Simulation summary

Crystal	Space group	Case	Theory	Result	experimental value
Cs3LiInSn2Bi	P212121	-	HSEsol	formation enthalpy -0.33 eV atom⁻¹	-
TiMn2	R-3m	-	DFT-r2SCAN	G 93 GPa; elastic modulus 192 GPa	TiMn2 (P63/mmc): Young's modulus 217 GPa (micro-indentation at room temperature)
scheelite thorium germanate	-	-	DFT-r2SCAN	total magnetic moment per atom 0.00 μB per atom	-
In2GeS5	Imm2	-	r2SCAN+rVV10	mass per unit volume 3.92 g/cm3; E_hull (compound itself excluded from the hull) 68 meV atom⁻¹; cohesive energy 3.66 eV atom⁻¹	-
Zn2Ga3Ge5	P2/c	-	DFT-r2SCAN	total magnetic moment per atom 0.00 μB per atom	-
SrCuGaP2	Imma	-	DFT-r2SCAN	calculated minimum direct band gap 0.48 eV	-
ScTaO3S	P-1	-	r2SCAN+rVV10	atomic volume 14.1 Å³/atom	-
W3Te2	P21/m	no spin	r2SCAN+rVV10	mass per unit volume 11.95 g/cm3; cohesive energy 5.79 eV atom⁻¹; electronic density of states at the Fermi level N(EF) 0.412 per eV per atom	-